antifluorite K2S, at 3 GPa | PBEsol+D3(BJ) | average volume per atom 28.0 Å³ per atom; vs lab value: K2S (Fm-3m) at ambient pressure: volume 33.65 Å³/atom (diffraction)
PbHgO2 in R-3m, No. 166 | LDA | average volume per atom 19.5 Å³ per atom
scheelite-type NaReO4 | PBEsol | average volume per atom 13.9 Å³ per atom
rock-salt SrS in Fm-3m, No. 225 | PBEsol | average volume per atom 26.7 Å³ per atom; vs lab value: volume 27.14 Å³/atom (diffraction)
hcp Y in P6_3/mmc, No. 194, +0.5% biaxial strain in the (0001) plane | PET-OMat-S (machine-learned potential) | average volume per atom 33.1 Å³ per atom; vs lab value: unstrained Y (P63/mmc): volume 33.79 Å³/atom (diffraction)
InGaAlP3 in P3m1, No. 156 | PBEsol | average volume per atom 21.9 Å³ per atom
antifluorite Na2Se in Fm-3m, +3% uniaxial strain along [001] | LDA | average volume per atom 24.8 Å³ per atom; vs lab value: unstrained Na2Se (Fm-3m): volume 26.31 Å³/atom (diffraction)
Mg3TiB8 in P6/mmm, No. 191 | PBEsol | average volume per atom 9.1 Å³ per atom
B3 BeSe, +1.5% uniaxial strain along [111] | PET-OMAD-S+D3(BJ) (machine-learned potential) | average volume per atom 16.5 Å³ per atom
HgZn2Te3 in I-4m2, No. 119 | PET-OMat-S (machine-learned potential) | average volume per atom 31.8 Å³ per atom
antifluorite Li2S, at 15 GPa | PBEsol | average volume per atom 12.0 Å³ per atom; vs lab value: Li2S (Fm-3m) at ambient pressure: volume 15.62 Å³/atom (diffraction)
sphalerite ZnSe | PBEsol | average volume per atom 22.4 Å³ per atom; vs lab value: volume 22.55 Å³/atom (diffraction)
alpha-Sn in Fd-3m, at 0.5 GPa | PET-OMat-S (machine-learned potential) | average volume per atom 36.3 Å³ per atom; vs lab value: Sn (Fd-3m) at ambient pressure: volume 34.19 Å³/atom (diffraction)
ZnSiN2 in P3m1, No. 156, +1% biaxial strain in the (0001) plane | PBE+D3(BJ) | average volume per atom 10.7 Å³ per atom
zinc-blende AlSb | PBE | average volume per atom 30.1 Å³ per atom; vs lab value: volume 28.86 Å³/atom (diffraction)
fluorite-type AuGa2, +3% uniaxial strain along [001] | PBEsol | average volume per atom 18.9 Å³ per atom; vs lab value: unstrained AuGa2 (Fm-3m): volume 18.57 Å³/atom (diffraction)
InAl2NAs2 in I-4m2, No. 119, +2% biaxial strain in the (001) plane | LDA | average volume per atom 18.7 Å³ per atom
AuCu3-type LuPd3 | PBEsol | average volume per atom 16.2 Å³ per atom; vs lab value: volume 16.43 Å³/atom (diffraction)
kotulskite (PdTe) in P63/mmc | r2SCAN | average volume per atom 21.7 Å³ per atom; vs lab value: volume 21.17 Å³/atom (diffraction)
NbZr3N4 in P4/mmm, No. 123 | PBE | average volume per atom 11.9 Å³ per atom
face-centered cubic Ag, -1.5% biaxial strain in the (001) plane | SCC-DFTB (tight binding) (remark: doubtful: the k-mesh, or the interpolation on it, may be too coarse) | average volume per atom 19.2 Å³ per atom; vs lab value: unstrained Ag (Fm-3m): volume 17.06 Å³/atom (diffraction)
AlB2-type ScB2, -0.8% biaxial strain in the (10-10) plane | r2SCAN | average volume per atom 9.9 Å³ per atom; vs lab value: unstrained ScB2 (P6/mmm): volume 10.08 Å³/atom (diffraction)
B2 MgAg in Pm-3m, No. 221 | LDA | average volume per atom 17.0 Å³ per atom; vs lab value: volume 18.00 Å³/atom (diffraction)
LiF in Fm-3m, No. 225, +2% uniaxial strain along [001] | PET-MAD-S 1.6 (machine-learned potential) | average volume per atom 8.1 Å³ per atom; vs lab value: unstrained LiF (Fm-3m): volume 8.17 Å³/atom (diffraction)